DFT results

At the M06-SX level, a neutral mercury-on-selenium antisite defect (HgSe) (next to 4 Hg) in Hg₅CdSe₂Te₄ (Cm) (36-atom cell) shows a computed maximum bandgap in the neighbourhood of the Fermi energy of 0.476 eV.
At the AM05 level, NaFrH₂ (P4/nmm) shows a computed maximum bandgap in the neighbourhood of the Fermi energy of 2.467 eV and a computed highest occupied to lowest unoccupied eigenvalue gap of 2.467 eV.
In experiments on undoped GeO2 (rutile, P42/mnm), the band gap is 4.68 eV (10 K, optical absorption). According to r2SCAN0, selenium substituting for germanium (SeGe) in rutile GeO₂ (P4₂/mnm) (1 in 16) has a computed maximum bandgap in the neighbourhood of the Fermi energy of 4.003 eV and a computed highest occupied to lowest unoccupied eigenvalue gap of 4.003 eV.
At the DFT (PBEsol) level, VAlO₄ (Pnc2) shows a computed maximum bandgap in the neighbourhood of the Fermi energy of 1.850 eV and a computed highest occupied to lowest unoccupied eigenvalue gap of 1.850 eV.
According to r2SCAN0, Zn₂Hg₃Se₂Te₃ (Cm) has a computed maximum bandgap in the neighbourhood of the Fermi energy of 1.417 eV and a computed highest occupied to lowest unoccupied eigenvalue gap of 1.417 eV.
At the DFT-LDA level, a neutral carbon vacancy defect (VC) (site 4 of 6) in TiSi₂C₃ (Cm) (48-atom cell) (remark: doubtful) shows a computed maximum bandgap in the neighbourhood of the Fermi energy of 0.598 eV.
When undoped ZrBaO3 (cubic perovskite, Pm-3m) is measured, the band gap is 4.8 eV (powder, UV-visible spectroscopy). According to HSE06 hybrid DFT, calcium substituting for zirconium (CaZr) in ZrBaO₃ (I4/mcm) (12.5% Ca) has a computed maximum bandgap in the neighbourhood of the Fermi energy of 4.307 eV, a computed highest occupied to lowest unoccupied eigenvalue gap of 0.000 eV, a net μ_spin per cell of 2 μB and a highest spin moment of any atom of 0.246 μB.
As measured, undoped SiO2 (quartz, P3121) has a band gap of 9.0 eV (approximate). At the HSE06 hybrid DFT level, germanium substituting for oxygen (GeO) in low quartz (SiO₂) (1 in 18) shows a computed maximum bandgap in the neighbourhood of the Fermi energy of 2.319 eV and a computed highest occupied to lowest unoccupied eigenvalue gap of 2.083 eV.
At the HSE06 hybrid DFT level, As substituting for Se (site 1 of 3) in Be2ZnSe3 (Cc) (1 in 18) shows a computed maximum bandgap in the neighbourhood of the Fermi energy of 2.485 eV, a computed highest occupied to lowest unoccupied eigenvalue gap of 0.707 eV, a net μ_spin per cell of 1 μB and a highest spin moment of any atom of 0.278 μB.
At the r2SCAN+rVV10 level, a neutral aluminum vacancy defect (VAl) (site 2 of 2) in Al₃Ga₄As₇ (C2) (56-atom cell) shows a computed maximum bandgap in the neighbourhood of the Fermi energy of 1.468 eV and a computed highest occupied to lowest unoccupied eigenvalue gap of 0.000 eV.
According to HSE06 hybrid DFT, aluminum substituting for zinc (AlZn) (site 2 of 3) in Zn₃Hg₅Te₈ (P1) (1 in 6) has a computed maximum bandgap in the neighbourhood of the Fermi energy of 0.404 eV and a computed highest occupied to lowest unoccupied eigenvalue gap of 0.000 eV.
Experimentally, undoped MgMoO4 (C2/m) has a band gap of 4.97 eV (single crystal, optical absorption edge). According to sX-LDA, Cd substituting for Mo (site 1 of 2) in beta-MgMoO4 (C2/m) (1 in 4) has a computed maximum bandgap in the neighbourhood of the Fermi energy of 2.971 eV and a computed highest occupied to lowest unoccupied eigenvalue gap of 2.971 eV.
At the SOGGA11-X level, Ga₃In₄P₆As (R3m) shows a computed maximum bandgap in the neighbourhood of the Fermi energy of 2.792 eV and a computed highest occupied to lowest unoccupied eigenvalue gap of 2.792 eV.
According to HSE06 hybrid DFT, a 2D slab of Ga₃In₃STe₅ has a computed maximum bandgap in the neighbourhood of the Fermi energy of 1.908 eV and a computed highest occupied to lowest unoccupied eigenvalue gap of 1.908 eV.
At the DD-r2SCANH level, phosphorus substituting for sulfur (PS) in LuSBr (Pmmn) (1 in 8) (remark: doubtful) shows a computed maximum bandgap in the neighbourhood of the Fermi energy of 2.176 eV.
At the HSE12s level, a neutral zinc vacancy defect (VZn) in Zn₂Si₃O₈ (C2/m) (26-atom cell) (remark: doubtful: the moment doesn't fit the electron count, so bands are partly filled on this k-mesh) shows a computed maximum bandgap in the neighbourhood of the Fermi energy of 3.680 eV, a computed highest occupied to lowest unoccupied eigenvalue gap of 0.000 eV, a net μ_spin per cell of 1 μB and a highest spin moment of any atom of 0.579 μB.
According to r2SCAN meta-GGA, CsH₂I (Pmmn) has a computed maximum bandgap in the neighbourhood of the Fermi energy of 4.880 eV and a computed highest occupied to lowest unoccupied eigenvalue gap of 4.880 eV.
At the r2SCAN meta-GGA level, TiAl₄GeO₁₀ (Amm2) shows a computed maximum bandgap in the neighbourhood of the Fermi energy of 3.662 eV and a computed highest occupied to lowest unoccupied eigenvalue gap of 3.662 eV.
At the GFN1-xTB (tight binding) level, phosphorus substituting for sulfur (PS) (site 7 of 7) in W₄S₇Te (Pm) (1 in 28) shows a computed maximum bandgap in the neighbourhood of the Fermi energy of 1.112 eV and a computed highest occupied to lowest unoccupied eigenvalue gap of 0.000 eV.
According to HISS+SOC, a neutral native silicon interstitial (Siᵢ) in Sn₂Si₄C₅Ge (P2) (24-atom cell) has a computed maximum bandgap in the neighbourhood of the Fermi energy of 0.651 eV and a computed highest occupied to lowest unoccupied eigenvalue gap of 0.651 eV.
At the DFT-LDA level, antimony substituting for sulfur (SbS) in Ga₄TeSe₂S (P3m1) (1 in 4) (remark: doubtful) shows a computed maximum bandgap in the neighbourhood of the Fermi energy of 0.246 eV.
According to r2SCAN meta-GGA, a neutral cadmium vacancy defect (VCd) in CdAuCsSe₂ (C2/m) (30-atom cell) (remark: doubtful: the moment doesn't fit the electron count, so bands are partly filled on this k-mesh) has a computed maximum bandgap in the neighbourhood of the Fermi energy of 2.126 eV and a computed highest occupied to lowest unoccupied eigenvalue gap of 0.000 eV.
At the HSE06 hybrid DFT level, B₄PAs₂Sb (R3m) shows a computed maximum bandgap in the neighbourhood of the Fermi energy of 1.169 eV and a computed highest occupied to lowest unoccupied eigenvalue gap of 1.169 eV.
At the HSE06 hybrid DFT level, oxygen substituting for fluorine (OF) in GaSrNaF₆ (P312) (5.56% O) shows a computed maximum bandgap in the neighbourhood of the Fermi energy of 3.963 eV, a computed highest occupied to lowest unoccupied eigenvalue gap of 3.963 eV, a net μ_spin per cell of 1 μB and a highest spin moment of any atom of 0.842 μB.
At the B3LYP level, Cd2Sn4Zn2O7N (P1) (close pair) shows a computed maximum bandgap in the neighbourhood of the Fermi energy of 1.865 eV and a computed highest occupied to lowest unoccupied eigenvalue gap of 1.865 eV.
At the DD-r2SCANH level, a neutral Se-on-Te antisite (site 1 of 2) in Fr3TeSe (P3) (30-atom cell) shows a computed maximum bandgap in the neighbourhood of the Fermi energy of 2.732 eV and a computed highest occupied to lowest unoccupied eigenvalue gap of 2.732 eV.
As measured, Ta2MgO6 (P42/mnm) has an optical gap of 4.28 eV (at an unstated temperature, from the absorption edge in transmission, on a single crystal). According to mBJ, tin substituting for magnesium (SnMg) in trirutile-type Ta₂MgO₆ (1 in 4) has a computed maximum bandgap in the neighbourhood of the Fermi energy of 2.471 eV and a computed highest occupied to lowest unoccupied eigenvalue gap of 0.935 eV.
At the mBEEF level, a neutral bromine vacancy defect (VBr) (site 2 of 3) in LuLi₃Br₆ (C2) (30-atom cell) shows a computed maximum bandgap in the neighbourhood of the Fermi energy of 3.639 eV and a computed highest occupied to lowest unoccupied eigenvalue gap of 0.989 eV.
According to HSE06 hybrid DFT, a neutral aluminum vacancy defect (VAl) (next to 4 P) in Al₂In₂P₃As (Cm) (32-atom cell) has a computed maximum bandgap in the neighbourhood of the Fermi energy of 1.817 eV and a computed highest occupied to lowest unoccupied eigenvalue gap of 0.000 eV.
At the r2SCAN+rVV10 level, a neutral native nickel interstitial (Niᵢ) in NiNaO₆I (P312) (27-atom cell) shows a computed maximum bandgap in the neighbourhood of the Fermi energy of 0.453 eV and a computed highest occupied to lowest unoccupied eigenvalue gap of 0.453 eV.
In the lab, undoped CdAg2SiS4 (Pmn21) shows a band gap of 2.56 eV (powder, diffuse reflectance). At the HSE06 hybrid DFT level, gallium substituting for cadmium (GaCd) in wurtz-stannite CdAg₂SiS₄ (1 in 4) shows a computed maximum bandgap in the neighbourhood of the Fermi energy of 1.102 eV, a computed highest occupied to lowest unoccupied eigenvalue gap of 0.409 eV, a net μ_spin per cell of 1 μB and a highest spin moment of any atom of 0.254 μB.
According to r2SCAN0, InScYN₃ (P4/nmm) has a computed maximum bandgap in the neighbourhood of the Fermi energy of 2.663 eV and a computed highest occupied to lowest unoccupied eigenvalue gap of 2.663 eV.